First-principles data

[rVV10] C7H5IO2 (space group No. 4), under 4.5 GPa: volume = 9.8 Å³ per atom; vs experiment: C7H5IO2 (P21) at ambient pressure: volume = 11.98 Å³/atom (153 K, diffraction)
[DFT-PBEsol] SrMg2Hg6 (space group Immm), +1.2% biaxial strain in the (001) plane: volume = 24.1 Å³ per atom
[GFN1-xTB (tight binding)] WMo3S6Se2 (space group No. 44), under 1 GPa (remark: doubtful: it relaxed to a cell whose proportions differ from the given one's by over 8%): volume = 17.7 Å³ per atom
[DFT-HSE06] Sc2AuTl (space group No. 123): volume = 21.4 Å³ per atom